First-principles data

crystal & symmetry & system & lab value & method & remark & result \\
\hline
monoclinic In6PSb5 & #5 & (100) surface plane, 13.6-Å-thick slab & - & DFT-LDA & doubtful: it includes the strain energy of another functional's geometry & surface energy γ 0.54 J/m² \\
hexagonal BaAlBO3F2 & #190 & Sn dopant on an Al site (SnAl), substitution level 1/6 & undoped BaAlBO3F2 (P-62c): optical gap 7.52 eV (UV absorption edge) & r2SCAN meta-GGA & - & calculated widest DOS gap near the Fermi level EF 3.619 eV; calculated ε(lowest unoccupied) − ε(highest occupied) 0.626 eV \\
tetragonal Ta4FeP & #124 & Zn dopant on a Fe site (ZnFe), substitution level 1/4 & - & PET-OMat-S (machine-learned potential) & - & ΔE_sub 0.84 eV \\
tetragonal Ru2Pt2NiAl5 & #123 & (110) surface plane, 4.3-Å-thick slab & - & MACE-MPA-0 (machine-learned potential) & - & surface energy γ 1.68 J/m² \\
Mg5S3TeSe & Imm2 & - & - & optB88-vdW & doubtful: it includes the strain energy of another functional's geometry & enthalpy of formation -1.35 eV/atom \\
tetragonal Co2AgAl3 & #123 & (110) surface plane, 4.0-Å-thick slab & - & DFT (PBEsol) & - & surface energy γ 1.96 J/m² \\
trigonal HfSnS2Te2 & #164 & Se dopant on a S site (SeS), substitution level 1/8 & - & HSE06+D3(BJ) & doubtful: it includes the strain energy of another functional's geometry & ΔE_sub 0.22 eV \\
CaPb2Br6 & - & neutral Pb vacancy defect (VPb) in a sheet, supercell of 27 atoms & - & HISS & - & calculated widest DOS gap near the Fermi level EF 2.891 eV; calculated ε(lowest unoccupied) − ε(highest occupied) 1.437 eV \\